[DFT-r2SCAN] NaTl2NbSe4 (space group I-42m): enthalpy of formation = -0.86 eV/atom
[DFT (LDA)] Zr4GaC2P (space group P-6m2): DOS near EF (about ±0.2 eV) = 0.428 states/eV per atom
[MS2] Hf6MoWCo4 (space group I4/mmm): DOS near EF (about ±0.4 eV) = 0.843 states/eV per atom
[LC-ωPBE] SiC (space group Imm2), +1.6% biaxial strain in the (100) plane: calculated band gap Eg = 6.30 eV [experiment: unstrained SiC (8H, P63mc): band gap = 2.86 eV (indirect, exciton gap)]
[PET-OMat-S (machine-learned potential)] Ba2OTe (space group P4/nmm): average lattice thermal conductivity at 300 K = 1.891 W m-1 K-1, κph(300 K) perpendicular to the c axis = 2.264 W m-1 K-1, lattice thermal conductivity in the c direction at 300 K = 1.146 W m-1 K-1, isotopically pure lattice thermal conductivity κ_pure at 300 K, averaged over x, y and z = 1.904 W m-1 K-1
[DFT-PBEsol] Mg4Co (space group I4/m) (remark: without LO-TO splitting): highest Γ-point phonon frequency = 297 cm-1
[r2SCAN+rVV10] 1T-TaSe2 (space group P-3m1): V/N = 22.1 Å³/atom [experiment: TaSe2 (P63/mmc): volume = 21.75 Å³/atom (diffraction)]
[DFT-r2SCAN] cubic spinel CdIn2O4, biaxial ε∥ = +1.2%, (111) plane: strain-induced change in total energy = 2.995 meV/atom, mean biaxial stress (tension positive) = 2.845 GPa